Calculated properties

| formula | space group | theory | mole fraction of constituent elements other than O and H leached or evolved as gas at 0 V, pH 0 [%] | PBR based on oxygen-containing solid products (pH 0, 0 V) |
|---|---|---|---|---|
| MoTeS | Pnma | a Pourbaix diagram (r²SCAN+D4, with tabulated energies of ions and oxides) | 67 | 0.0 |